First-principles data

formula & functional & lattice constant a [Å] & density [g/cm³] & mean distance to the nearest neighbour [Å] & measured \\
\hline
half-Heusler YNiBi & DFT (PBEsol) & 6.390 & 9.079 & 2.767 & a = 6.412 Å (polycrystal) \\